Simulation summary

crystal & space group & case & experiment & functional & remark & result \\
\hline
cinnabar-type HgSe & P3221 & +0.5% biaxial strain in the (0001) plane & unstrained HgSe (F-43m): density = 8.25 g/cm³ (300 K) & PBE+D3(BJ) & - & cell parameter a 4.306 angstrom; c-axis lattice parameter 9.743 angstrom; theoretical density 8.904 g/cc; average nearest-neighbor distance 2.562 angstrom; shortest Se–neighbor distance in the first coordination shell 2.562 angstrom; maximum first-shell bond length around selenium 2.562 angstrom \\
Fe10W2Y & Immm & - & - & GGA-PBE & - & cell parameter a 4.702 angstrom; unit-cell parameter b 8.535 angstrom; c-axis lattice parameter 8.622 angstrom \\
PtRh2Ru3 & P3m1 & (0001) in-plane biaxial strain of -3% & - & LDA & - & cell parameter a 2.608 angstrom; c-axis lattice parameter 13.21 angstrom; theoretical density 15.02 g/cc; average nearest-neighbor distance 2.594 angstrom; shortest Ru–neighbor distance in the first coordination shell 2.566 angstrom; maximum first-shell bond length around ruthenium 2.749 angstrom \\
MnNiZn2Te4 & Pmm2 & +1% biaxial strain in the (001) plane & - & GGA-PBE & doubtful & cell parameter a 4.361 angstrom; unit-cell parameter b 8.672 angstrom; c-axis lattice parameter 6.028 angstrom; theoretical density 5.499 g/cc; average nearest-neighbor distance 2.606 angstrom; shortest Zn–neighbor distance in the first coordination shell 2.668 angstrom \\
GeHfTe4 & Cmc21 & - & a = 3.979, b = 15.953, c = 10.973 Å (290 K, diffraction, on the paper's own axes), density = 7.35 g/cm³ (orthorhombic, 113 K, X-ray density) & PBE+D3(BJ) & - & cell parameter a 3.961 angstrom; unit-cell parameter b 15.60 angstrom; c-axis lattice parameter 10.88 angstrom; theoretical density 7.527 g/cc; average nearest-neighbor distance 2.739 angstrom; shortest Hf–neighbor distance in the first coordination shell 2.799 angstrom \\
AgCrS2 & C2/m & +1.2% biaxial strain in the (001) plane & - & GGA-PBEsol & - & cell parameter a 14.94 angstrom; unit-cell parameter b 3.475 angstrom; c-axis lattice parameter 5.695 angstrom; theoretical density 5.113 g/cc; average nearest-neighbor distance 2.354 angstrom; shortest S–neighbor distance in the first coordination shell 2.351 angstrom \\
C5Hf2Nb2Ti & I4mm & at 6 GPa & - & GGA-PBEsol & - & cell parameter a 3.156 angstrom; c-axis lattice parameter 22.19 angstrom; theoretical density 9.775 g/cc; average nearest-neighbor distance 2.184 angstrom; shortest Nb–neighbor distance in the first coordination shell 2.118 angstrom; maximum first-shell bond length around niobium 2.277 angstrom \\
ordered SnS0.5Se0.5 & Pmm2 & uniaxial strain ∥ [001]: +1.5% & - & GGA-PBE & - & cell parameter a 4.168 angstrom; unit-cell parameter b 5.965 angstrom; c-axis lattice parameter 4.362 angstrom; theoretical density 5.335 g/cc; average nearest-neighbor distance 2.837 angstrom; shortest Sn–neighbor distance in the first coordination shell 2.763 angstrom \\
CuPd2 & Cmcm & at 8 GPa & - & GGA-PBEsol & - & cell parameter a 3.674 angstrom; unit-cell parameter b 11.32 angstrom; c-axis lattice parameter 3.770 angstrom; theoretical density 11.70 g/cc; average nearest-neighbor distance 2.604 angstrom; average Cu-site bond length (12 nearest neighbors) 2.637 angstrom \\
AlV2 & P42/mnm & - & - & GGA-PBE & - & cell parameter a 9.387 angstrom; c-axis lattice parameter 4.754 angstrom; theoretical density 5.108 g/cc; average nearest-neighbor distance 2.477 angstrom \\
ordered In0.5Al0.5Se0.5Te0.5 & P3m1 & (0001) in-plane biaxial strain of +0.8% & - & rev-vdW-DF2 & - & cell parameter a 4.088 angstrom; c-axis lattice parameter 17.04 angstrom; theoretical density 4.692 g/cc; average nearest-neighbor distance 2.669 angstrom; shortest Se–neighbor distance in the first coordination shell 2.571 angstrom; maximum first-shell bond length around selenium 2.685 angstrom \\
Hf4CN2 & I-4m2 & - & - & GGA-PBEsol & - & cell parameter a 4.514 angstrom; c-axis lattice parameter 9.105 angstrom; theoretical density 13.50 g/cc; average nearest-neighbor distance 2.220 angstrom; shortest N–neighbor distance in the first coordination shell 2.169 angstrom; maximum first-shell bond length around nitrogen 2.276 angstrom \\
ordered Na0.5Li0.5MnO2 & P2 & uniaxial strain ∥ [001]: -2% & - & GGA-PBEsol & - & cell parameter a 2.822 angstrom; unit-cell parameter b 5.933 angstrom; c-axis lattice parameter 4.701 angstrom; theoretical density 4.301 g/cc; average nearest-neighbor distance 1.970 angstrom; shortest O–neighbor distance in the first coordination shell 1.873 angstrom \\
Nb2O8TaV & P2/m & uniaxial strain ∥ [100]: -2% & - & GGA-PBE & - & cell parameter a 4.746 angstrom; unit-cell parameter b 2.974 angstrom; c-axis lattice parameter 9.816 angstrom; theoretical density 6.541 g/cc; average nearest-neighbor distance 1.974 angstrom; shortest V–neighbor distance in the first coordination shell 1.973 angstrom \\
ordered Sn0.125Si0.875C & Cm & (001) in-plane biaxial strain of -1% & - & GGA-PBEsol & - & cell parameter a 13.55 angstrom; unit-cell parameter b 3.106 angstrom; c-axis lattice parameter 10.42 angstrom; theoretical density 3.963 g/cc; average nearest-neighbor distance 1.886 angstrom; shortest Sn–neighbor distance in the first coordination shell 2.074 angstrom \\
Y2GeSiO7 & Pm & - & - & GGA-PBE & - & cell parameter a 5.209 angstrom; unit-cell parameter b 8.155 angstrom; c-axis lattice parameter 7.521 angstrom; theoretical density 4.317 g/cc; average nearest-neighbor distance 1.785 angstrom; β (conventional cell) 109.8 degrees \\